Relaxed structures from a DFT study of Re on Cd's site in CdSe (P63mc)

They can include metastable forms and reference structures, such as a clean host or a free molecule. Learned potentials proposed many of the starting structures, and made any amorphous part.

A periodic cell (Cd23ReSe24, charge +1, net moment 4 μB), relaxed in HSE06 with forces of up to 0.10 eV/Å left:
48
Lattice="8.6326 0 -7.0431 -4.3163 7.476 -7.0431 4.3163 7.476 7.0431" pbc="T T T"
Cd 4.297 4.991 -10.558
Se 2.145 8.735 -7.971
Se 4.252 4.975 -7.911
Se 6.433 8.738 -7.937
Cd -0.037 9.928 -7.056
Cd 4.36 2.502 -7.014
Cd 2.114 6.25 -7.018
Cd 6.325 6.291 -6.997
Cd 8.615 9.929 -7.04
Cd 4.284 10.005 -7.032
Se 8.779 2.585 -4.551
Se 4.339 2.479 -4.367
Se 2.124 6.229 -4.361
Se 6.448 6.244 -4.37
Se 0.045 9.963 -4.417
Se 4.329 9.988 -4.39
Se 8.624 9.981 -4.397
Se 6.503 13.76 -4.439
Se -2.15 6.214 -4.345
Cd 6.564 1.295 -3.586
Cd 2.161 1.228 -3.493
Cd -0.007 4.958 -3.461
Cd 4.294 4.987 -3.518
Cd 8.631 5.055 -3.512
Cd -2.087 8.718 -3.531
Cd 2.189 8.726 -3.498
Cd 6.474 8.739 -3.497
Cd 0.031 12.446 -3.531
Cd 4.348 12.492 -3.545
Se 10.954 8.835 -0.952
Se 4.263 4.945 -0.871
Se 8.642 5.029 -0.874
Se 6.531 8.703 -0.857
Se -0.013 12.417 -0.889
Se 4.319 12.436 -0.894
Se 1.999 1.158 -0.765
Se 2.15 8.667 -0.848
Se -0.16 4.87 -0.744
Re 0.022 2.494 -0.022
Cd 2.113 6.173 0.031
Cd 6.435 6.205 0.001
Cd 10.834 6.265 -0.037
Cd 4.344 9.934 -0.025
Cd 2.152 13.549 0.068
Se 6.487 6.237 2.65
Se 4.37 9.985 2.631
Se 2.182 6.235 2.663
Cd 2.185 8.756 3.402

A periodic cell (Cd23ReSe24, charge +1, net moment 4 μB), relaxed in DD-RSH-CAM:
48
Lattice="8.6326 0 -7.0431 -4.3163 7.476 -7.0431 4.3163 7.476 7.0431" pbc="T T T"
Cd 2.108 8.659 -10.568
Se 4.282 5.014 -7.932
Se 2.191 8.749 -7.935
Se 6.503 8.693 -7.918
Cd 6.482 6.174 -7.084
Re 8.622 2.47 -7.05
Cd 4.173 2.578 -6.973
Cd -2.182 6.292 -7.015
Cd 2.134 6.263 -7.042
Cd 4.361 9.977 -7.031
Cd 0.129 10.066 -6.996
Se 8.639 2.303 -4.542
Se -2.165 6.209 -4.382
Se 2.177 6.237 -4.4
Se 6.507 6.185 -4.441
Se 0.029 9.991 -4.37
Se 4.329 9.953 -4.39
Se 8.635 9.958 -4.394
Se 6.448 13.673 -4.418
Se 4.298 2.5 -4.344
Cd 0.021 4.949 -3.657
Cd 8.63 4.881 -3.586
Cd 2.143 1.271 -3.463
Cd 4.335 5.003 -3.515
Cd -2.083 8.683 -3.509
Cd 2.175 8.717 -3.501
Cd 6.489 8.682 -3.548
Cd 10.778 8.732 -3.487
Cd 4.306 12.434 -3.493
Cd 8.608 12.444 -3.531
Se 0.006 4.789 -0.97
Se 4.34 5.04 -0.869
Se 8.645 4.986 -0.927
Se 2.112 8.674 -0.861
Se 6.451 8.725 -0.897
Se -0.01 12.521 -0.866
Se 10.781 8.913 -0.753
Se 4.279 12.486 -0.845
Se 2.151 1.429 -0.746
Cd 2.144 6.183 0.025
Cd 6.511 6.255 0.029
Cd 10.772 6.283 -0.013
Cd 0 10.01 -0.001
Cd 4.272 9.953 -0.028
Se 4.306 9.916 2.63
Se 2.136 6.22 2.674
Se 6.492 6.263 2.685
Cd 4.331 5.009 3.528
